Calculated properties

| Crystal | Space group | measured | Theory | Result |
|---|---|---|---|---|
| LiAsF6 | R-3 | - | HSE06 | computed smallest direct band-gap energy Eg,dir 8.39 eV |
| orthorhombic GdNiSn | No. 62 | - | r²SCAN | magnetization M 0.00 μB per atom |
| TiMnSb2 | P-3m1 | - | r²SCAN | magnetization M 1.11 μB per atom |
| triclinic Ag2AuCsTe2 | No. 1 | - | rev-vdW-DF2 | magnetization M 0.00 μB per atom |
| U2TiO6 | C2/c | - | r²SCAN | theoretical density 9.05 g/cm3; energy relative to competing phases 13 meV atom⁻¹; cohesive energy Ec 7.18 eV atom⁻¹ |
| Cs2Te | P42/mnm | Cs2Te (Pnma): formation enthalpy -363 kJ/mol, or -1.254 eV per atom (at 298.15 K, by solution calorimetry) | r2SCAN+rVV10 | ΔEf -1.09 eV atom⁻¹ |
| rhombohedral As2Zn3 | No. 160 | - | r²SCAN | magnetization M 0.00 μB per atom |
| trigonal MnO2 | No. 164 | MnO2 (pyrolusite, P42/mnm): formation enthalpy -520.03 kJ/mol (298 K) | GGA-PBE | ΔEf -1.61 eV atom⁻¹ |
| cubic AuLaSn | No. 216 | - | r²SCAN | volume 28.2 Å^3/atom |
| rhombohedral BLa3N4 | No. 167 | - | DD-r2SCANH with spin-orbit coupling | Eg^dir − Eg (DD-r2SCANH) 0.00 eV |
| CoSi(BO3)2 | R-3 | - | r2SCAN+U | theoretical density 4.12 g/cm3; energy relative to competing phases 72 meV atom⁻¹ |
| orthorhombic AuCsO | No. 63 | - | HSE06 | computed smallest direct band-gap energy Eg,dir 2.46 eV |